First-principles data

BaNiIn in P6_3/mmc by MACE-MPA-0 (machine-learned potential) => volume 29.4 Å³/atom
WC-type ZrTe by DFT (PBEsol) => volume 23.3 Å³/atom [measured: volume 23.68 Å³/atom (diffraction)]
NaGaGeSe3S in P1 by r2SCAN meta-GGA => volume 27.0 Å³/atom
Cd3ZnO4 in P-43m, under biaxial strain of -0.5% in the (110) plane by MACE-MPA-0+D3(BJ) (machine-learned potential) => volume 15.3 Å³/atom
BaSb in C2/m by PET-OMAD-S (machine-learned potential) => volume 38.3 Å³/atom
Pd2AgZn in Fm-3m by HSE06 hybrid DFT => volume 15.3 Å³/atom
RuRh2Pt in I-4m2, +1% axial strain in the [001] direction by HSE06 hybrid DFT => volume 13.8 Å³/atom
PbAgO2 in P4/mmm by MACE-MPA-0 (machine-learned potential) => volume 15.8 Å³/atom